First-principles data

According to PBEsol, a 2D slab of PbI₂ has a lattice parameter a of 4.538 Å, a nearest-neighbor distance averaged over all atoms of 3.214 Å, a distance between the outermost atomic planes of 3.724 Å, a shortest Pb–X distance (X in the first shell) of 3.214 Å and a d_max from Pb to its first coordination shell of 3.214 Å.
At the PBE+D3(BJ) level, ordered InSe₀.₅S₀.₅ in R3m (pressurized to 2 GPa) shows a lattice parameter a of 3.895 Å, a unit-cell edge length c of 23.74 Å, a ρ_calc of 5.441 g cm⁻³, a nearest-neighbor distance averaged over all atoms of 2.571 Å, a shortest S–X distance (X in the first shell) of 2.529 Å and a d_max from S to its first coordination shell of 2.529 Å.
At the PBEsol level, a sheet of SbVSe4 (+1.6% uniaxial strain in its plane, at right angles to a shortest lattice vector) shows a lattice parameter a of 3.488 Å, a unit cell dimension b of 6.733 Å, a nearest-neighbor distance averaged over all atoms of 2.519 Å, a distance between the outermost atomic planes of 3.079 Å, a shortest Sb–X distance (X in the first shell) of 2.741 Å and a d_max from Sb to its first coordination shell of 2.745 Å.
At the PBE level, In₂AgKSe₄ in I4̄ shows a lattice parameter a of 6.818 Å, a unit-cell edge length c of 11.02 Å, a ρ_calc of 4.488 g cm⁻³ and a nearest-neighbor distance averaged over all atoms of 2.706 Å.
According to PBE, SnWO5 in I4mm has a lattice parameter a of 5.342 Å, a unit-cell edge length c of 9.379 Å, a ρ_calc of 4.746 g cm⁻³ and a nearest-neighbor distance averaged over all atoms of 1.872 Å.
At the LDA level, ZrGeO₄ in I4̄m2 ((110) plane strained biaxially by +3%) shows a lattice parameter a of 3.780 Å, a unit-cell edge length c of 10.51 Å, a ρ_calc of 5.051 g cm⁻³, a nearest-neighbor distance averaged over all atoms of 1.938 Å, a shortest Zr–X distance (X in the first shell) of 2.022 Å and a d_max from Zr to its first coordination shell of 2.195 Å.
According to PBE, GeSi₂O₆ in C2 (under uniaxial strain of +1% in the [100] direction) has a lattice parameter a of 8.894 Å, a unit cell dimension b of 4.992 Å, a unit-cell edge length c of 5.560 Å, a ρ_calc of 3.024 g cm⁻³, a nearest-neighbor distance averaged over all atoms of 1.645 Å and a shortest Ge–X distance (X in the first shell) of 1.755 Å.
At the PBEsol level, Hf2Zr5N7 in C2/m (-2.4% biaxial strain in the (010) plane) shows a lattice parameter a of 10.40 Å, a unit cell dimension b of 3.263 Å, a unit-cell edge length c of 9.384 Å, a ρ_calc of 9.549 g cm⁻³, a nearest-neighbor distance averaged over all atoms of 2.202 Å and a shortest N–X distance (X in the first shell) of 2.181 Å.
According to PBEsol, PbHgMo₄ in C2/m (pressurized to 12 GPa) has a lattice parameter a of 9.730 Å, a unit cell dimension b of 3.273 Å, a unit-cell edge length c of 6.512 Å, a ρ_calc of 13.45 g cm⁻³, a nearest-neighbor distance averaged over all atoms of 2.695 Å and a shortest Hg–X distance (X in the first shell) of 2.839 Å.
According to PBE, Al₂Nb₈C₃N₃ in P3̄m1 has a lattice parameter a of 3.119 Å, a unit-cell edge length c of 24.37 Å, a ρ_calc of 7.078 g cm⁻³, a nearest-neighbor distance averaged over all atoms of 2.268 Å, a shortest Nb–X distance (X in the first shell) of 2.145 Å and a d_max from Nb to its first coordination shell of 2.268 Å.
In the lab, unstrained CuZr (amorphous) shows a density of 7.3 g/cm³. In the lab, unstrained CuZr (Pm-3m) shows a = 3.262 Å (experimental value quoted from Pearson's handbook). At the PBE level, CuZr in Pm-3m (+3% biaxial strain in the (111) plane) shows a lattice parameter a of 3.310 Å, a ρ_calc of 7.104 g cm⁻³, a nearest-neighbor distance averaged over all atoms of 2.761 Å, a shortest Zr–X distance (X in the first shell) of 2.761 Å, a d_max from Zr to its first coordination shell of 2.900 Å and a perpendicular strain ε_⊥ along the (111) normal of -2.527 %.
At the PBEsol level, ordered Zr₀.₆Ti₀.₄O₂ in C2/m shows a lattice parameter a of 12.20 Å, a unit cell dimension b of 3.493 Å, a unit-cell edge length c of 8.440 Å, a ρ_calc of 5.652 g cm⁻³, a nearest-neighbor distance averaged over all atoms of 2.037 Å and a cell angle beta (conventional cell) of 120.2 degrees.
At the PBEsol level, Al₅Rh₂Ru₃ in P4/mmm shows a lattice parameter a of 2.972 Å, a unit-cell edge length c of 14.88 Å, a ρ_calc of 8.134 g cm⁻³, a nearest-neighbor distance averaged over all atoms of 2.565 Å, a shortest Rh–X distance (X in the first shell) of 2.595 Å and a d_max from Rh to its first coordination shell of 2.595 Å.
According to PBE, ordered ScAl₀.₅Ga₀.₅O₃ in R3 ((0001) plane strained biaxially by +3.6%) has a lattice parameter a of 5.351 Å, a unit-cell edge length c of 13.32 Å, a ρ_calc of 4.263 g cm⁻³, a nearest-neighbor distance averaged over all atoms of 1.993 Å, a shortest O–X distance (X in the first shell) of 1.932 Å and a d_max from O to its first coordination shell of 2.218 Å.
At the r2SCAN level, Pb₄C₃Ge in P4̄m2 ((001) plane strained biaxially by -2%) shows a lattice parameter a of 3.799 Å, a unit-cell edge length c of 11.87 Å, a ρ_calc of 9.086 g cm⁻³, a nearest-neighbor distance averaged over all atoms of 2.366 Å, a shortest Ge–X distance (X in the first shell) of 2.714 Å and a d_max from Ge to its first coordination shell of 2.714 Å.
Measurements on unstrained Al6Cd4O12S (I-43m) find a = 8.82 Å (powder). At the PBE level, aluminate sodalite Al₆Cd₄O₁₂S (under uniaxial strain of -3% in the [111] direction) shows a lattice parameter a of 8.914 Å, a ρ_calc of 3.923 g cm⁻³, a nearest-neighbor distance averaged over all atoms of 1.880 Å, a shortest O–X distance (X in the first shell) of 1.762 Å, a d_max from O to its first coordination shell of 1.774 Å and a mean lateral strain ε_lat of 0.980 %.
When SiP2O7 (AIII, monoclinic, P21/c) is measured, the density is 3.046 g/cm³ (single crystal, X-ray density, X-ray diffraction). At the PBEsol level, SiP₂O₇ in P6₃/m (initialized in the P63/m phase) shows a lattice parameter a of 4.739 Å, a unit-cell edge length c of 12.05 Å, a ρ_calc of 2.862 g cm⁻³, a nearest-neighbor distance averaged over all atoms of 1.550 Å and a shortest interatomic distance involving Si of 1.769 Å.
At the PBE level, Mn₆Dy₂P₅ in I4/mmm shows a lattice parameter a of 3.814 Å and a unit-cell edge length c of 25.12 Å.
According to PBEsol, AgLiP₂S₆ in C2 ((010) plane strained biaxially by -0.5%) has a lattice parameter a of 11.03 Å, a unit cell dimension b of 6.862 Å, a unit-cell edge length c of 6.573 Å, a ρ_calc of 3.048 g cm⁻³, a nearest-neighbor distance averaged over all atoms of 2.145 Å and a shortest Ag–X distance (X in the first shell) of 2.583 Å.
Measurements on Re2PbO6 (R-3m) find a = 10.37, c = 11.118 Å (rhombohedral phase I, 300 K, hexagonal setting, powder XRD). At the PBE level, Re₂PbO₆ in R3̄m shows a lattice parameter a of 10.61 Å, a unit-cell edge length c of 11.31 Å, a ρ_calc of 9.153 g cm⁻³, a nearest-neighbor distance averaged over all atoms of 2.003 Å, a shortest Re–X distance (X in the first shell) of 1.896 Å and a d_max from Re to its first coordination shell of 2.074 Å.
At the PBE level, HfTaAlC in P-3m1 shows a lattice parameter a of 3.186 Å, a unit-cell edge length c of 14.15 Å, a ρ_calc of 10.64 g cm⁻³, a nearest-neighbor distance averaged over all atoms of 2.387 Å, a shortest Al–X distance (X in the first shell) of 2.886 Å and a d_max from Al to its first coordination shell of 3.186 Å.
Experiment gives unstrained MnO2 (pyrolusite, rutile type, P42/mnm) a density of 5.234 g/cm³ (298 K, X-ray density). At the PBEsol level, MnO2 in Pnnm (+1% uniaxial strain along [001]) shows a lattice parameter a of 4.303 Å, a unit cell dimension b of 4.417 Å, a unit-cell edge length c of 2.860 Å, a ρ_calc of 5.311 g cm⁻³, a nearest-neighbor distance averaged over all atoms of 1.873 Å and a shortest O–X distance (X in the first shell) of 1.873 Å.
At the PBE level, La2FeAlO6 in R-3 (-0.75% biaxial strain in the (0001) plane) (remark: not the ground state) shows a lattice parameter a of 5.495 Å, a unit-cell edge length c of 13.43 Å, a ρ_calc of 6.476 g cm⁻³, a nearest-neighbor distance averaged over all atoms of 2.027 Å, a shortest Al–X distance (X in the first shell) of 1.915 Å and a d_max from Al to its first coordination shell of 1.915 Å.
In experiments on unstrained PdSe2 (distorted pyrite-type orthorhombic, Pbca), the density is 6.77 g/cm³. At the PBEsol level, pyrite-type PdSe₂ (under uniaxial strain of -3% in the [111] direction) shows a lattice parameter a of 6.140 Å, a ρ_calc of 7.595 g cm⁻³, a nearest-neighbor distance averaged over all atoms of 2.487 Å, a shortest Pd–X distance (X in the first shell) of 2.542 Å, a d_max from Pd to its first coordination shell of 2.592 Å and a mean lateral strain ε_lat of 1.147 %.
At the PBE level, SnSiGe2 in R3m shows a lattice parameter a of 4.173 Å, a unit-cell edge length c of 20.52 Å, a ρ_calc of 4.701 g cm⁻³, a nearest-neighbor distance averaged over all atoms of 2.489 Å, a shortest Ge–X distance (X in the first shell) of 2.414 Å and a d_max from Ge to its first coordination shell of 2.687 Å.
Measurements on LiBO2 (P21/c) find a = 5.853, b = 4.346 Å (monoclinic, infinite BO2 chains, single crystal, P2_1/c setting, single-crystal XRD, on the paper's own axes) and a density of 2.18 g/cm³. At the PBEsol level, monoclinic LiBO₂ shows a lattice parameter a of 5.847 Å, a unit cell dimension b of 4.368 Å, a unit-cell edge length c of 6.405 Å, a ρ_calc of 2.232 g cm⁻³, a nearest-neighbor distance averaged over all atoms of 1.499 Å and a cell angle beta (conventional cell) of 115.2 degrees.
At the r2SCAN level, ordered Cd₀.₆Zn₀.₄S₀.₆Se₀.₄ in Cm shows a lattice parameter a of 13.59 Å, a unit cell dimension b of 4.074 Å, a unit-cell edge length c of 10.01 Å, a ρ_calc of 4.962 g cm⁻³, a nearest-neighbor distance averaged over all atoms of 2.423 Å and a cell angle beta (conventional cell) of 119.3 degrees.
At the PBE level, GeSiN₂O in P2₁ ((100) plane strained biaxially by +0.75%) shows a lattice parameter a of 5.396 Å, a unit cell dimension b of 5.063 Å, a unit-cell edge length c of 5.467 Å, a ρ_calc of 3.606 g cm⁻³, a nearest-neighbor distance averaged over all atoms of 1.709 Å and a shortest Ge–X distance (X in the first shell) of 1.779 Å.
At the r2SCAN level, a 2D slab of MoTaSeTe₃ shows a lattice parameter a of 3.579 Å, a unit cell dimension b of 6.199 Å, a nearest-neighbor distance averaged over all atoms of 2.659 Å, a distance between the outermost atomic planes of 3.695 Å, a shortest Ta–X distance (X in the first shell) of 2.537 Å and a d_max from Ta to its first coordination shell of 2.793 Å.
According to PBE, ErCrC4 in Pbam has a lattice parameter a of 6.783 Å, a unit cell dimension b of 11.76 Å and a unit-cell edge length c of 3.112 Å.
In experiments on HfN (Fm-3m) at ambient pressure, the density is 14 g/cm³. In experiments on HfN (fcc, Fm-3m) at ambient pressure, a = 4.52 Å. According to PBE, rock salt HfN (pressurized to 5 GPa) has a lattice parameter a of 4.516 Å, a ρ_calc of 13.88 g cm⁻³, a nearest-neighbor distance averaged over all atoms of 2.258 Å, a shortest Hf–X distance (X in the first shell) of 2.258 Å, a d_max from Hf to its first coordination shell of 2.258 Å and a volumetric change of -1.794 %.
According to rev-vdW-DF2, CoSbO3 in P4mm (+1.6% biaxial strain in the (001) plane) has a lattice parameter a of 3.703 Å, a unit-cell edge length c of 4.657 Å, a ρ_calc of 5.946 g cm⁻³, a nearest-neighbor distance averaged over all atoms of 1.939 Å, a shortest O–X distance (X in the first shell) of 1.752 Å and a d_max from O to its first coordination shell of 2.211 Å.